Calculated properties

| Crystal | Symmetry | Case | Method | Remark | Result | measured |
|---|---|---|---|---|---|---|
| MgNbFeAl | F-43m | on the lattice of MgNbRuAl | DFT-LDA | - | mean electron effective mass 0.36 electron masses | - |
| Bi3InS6 | R3m | - | MACE-MPA-0+D3(BJ) (machine-learned potential) | without LO-TO splitting | highest zone-center phonon frequency 324 cm⁻¹ | - |
| GaTlSSe | P63mc | - | PBE0 | - | computed smallest direct gap 1.430 eV | - |
| Li2Sr2STeF2 | P4mm | - | GLLB-SC | - | hole mass (harmonic mean over directions) 0.733 m_e | - |
| rammelsbergite (nickel diarsenide) | - | ε_biax = +0.75% in the (001) plane | optB88-vdW | - | density of states within about 0.2 eV of the Fermi level 0.411 states/eV per atom | - |
| YIn3AlN5 | Imm2 | - | r2SCAN meta-GGA | - | hole mass (harmonic mean over directions) 0.639 m_e; shear modulus (Hill average) 49.62 GPa; Young's modulus (Hill average) 133.5 GPa; Poisson's ratio (Hill average) 0.346; longitudinal speed of sound in a polycrystal 5.967 km/s | - |
| Ruddlesden–Popper Cr3Sr4O10 | - | ε_biax = +0.8% in the (001) plane | DFT (PBEsol) | not the ground state | volume 11.7 Å³ per atom | - |
| In2Ga2STe5 | Cm | - | SG4 | - | density of states within about 0.2 eV of the Fermi level 0.062 states/eV per atom | - |
| Ti2HfVN4 | R3m | -3% biaxial strain in the (0001) plane | r2SCAN meta-GGA | - | density of states within about 0.2 eV of the Fermi level 0.474 states/eV per atom; energy relative to the unstrained cell 30.93 meV/atom; mean in-plane stress, positive in tension -17.22 GPa | - |
| tin(II) bromide (SnBr2) | P-3m1 | - | r²SCAN+rVV10 | - | density 4.560 g/cm³; mean distance to the nearest neighbour 2.996 Å; lattice constant a 4.303 Å; lattice constant c 6.326 Å; shortest distance from Sn to another atom 2.996 Å | SnBr2 (Pnma): density 4.923 g/cm³ |
| Sn4C2TeSe | P-6m2 | - | HSE06 hybrid DFT | - | density of states within about 0.2 eV of the Fermi level 0.308 states/eV per atom | - |
| HfZrMg4 | Immm | - | MACE-MPA-0 (machine-learned potential) | - | formation energy 0.14 eV per atom | - |
| A-type yttrium oxide | P-3m1 | under uniaxial strain of -1% in the [11-20] direction | B3PW91 | - | computed band gap 6.08 eV | unstrained Y2O3 (bixbyite, Ia-3): band gap 5.5 eV |
| ordered Zr0.5Ti1.5B | P1 | P1-type order, 41% pairs of dissimilar atoms | HSE06 hybrid DFT | doubtful: it includes the strain energy of another functional's geometry | energy relative to the Cm order 0.341 meV/atom | - |
| okayamalite (Ca2B2SiO7) | - | - | SCAN | doubtful | hole mass (harmonic mean over directions) 3.570 m_e | - |
| Ni12Fe3Mn | P4/mmm | under uniaxial strain of +0.5% in the [110] direction | CHGNet 0.3.0 (machine-learned potential) | - | volume 11.0 Å³ per atom | - |